First-principles data

With vdW-DF2, we obtain for potassium enneahydridorhenate (K2ReH9) (P-62m, hexagonal) a computed minimum direct band gap of 5.12 eV.

With HSEsol, we obtain for normal spinel magnesium aluminium oxide a computed minimum direct band gap of 7.27 eV.

Calculations on orthorhombic caesium lead bromide (Pnma, orthorhombic) (structure relaxed with r2SCAN+rVV10) with HLE17 yield a computed minimum direct band gap of 2.92 eV.

With HSE06, corrected for spin-orbit coupling, we obtain for thallous selenate (Tl2SeO4) (Pnma, orthorhombic) (remark: it relaxed far from the starting structure) a computed minimum direct band gap of 4.63 eV.

In experiments on CoCl2 (R-3m), the optical gap is 3.35 eV (single crystal, charge-transfer absorption edge). With optB88-vdW, we obtain for CdCl2-type cobaltous chloride a computed minimum direct band gap of 0.40 eV.

Experimentally, Sr2Si5N8 (Pmn21) has an optical gap of 4.4 eV (approximate, reflection spectrum). With RPBE, we obtain for Sr2Si5N8 (Pmn21, orthorhombic) a computed minimum direct band gap of 3.32 eV.

With r2SCAN0, we obtain for NaIn(TeO3)2 (Pbca) (on the r2SCAN structure) a computed minimum direct band gap of 5.34 eV.

In experiments on EuZnGeS4 (orthorhombic, Fdd2), the band gap is 2.26 eV (single crystal). With r2SCANh, we obtain for EuZnGeS4 (Fddd, orthorhombic) a computed minimum direct band gap of 0.44 eV.

When Cs2CdGe3S8 (P212121) is measured, the band gap is 3.38 eV (orthorhombic). Calculations on Cs2CdGe3S8 (P212121, orthorhombic) with r2SCAN0 yield a computed minimum direct band gap of 4.54 eV.

As measured, CsYHgSe3 (Cmcm) has a band gap of 2.54 eV (single crystal, (001) face, single-crystal optical absorption). Calculations on CsYHgSe3 (Cmcm, orthorhombic) with rev-vdW-DF2 yield a computed minimum direct band gap of 1.31 eV.

In the lab, Li2CdGeS4 (Pmn21) shows a band gap of 3.05 eV (powder, diffuse reflectance). Calculations on wurtzite-stannite Li2CdGeS4 with DFT (r2SCAN) yield a computed minimum direct band gap of 2.83 eV.

With r2SCANh, we obtain for calcite (calcium carbonate) a computed minimum direct band gap of 7.01 eV.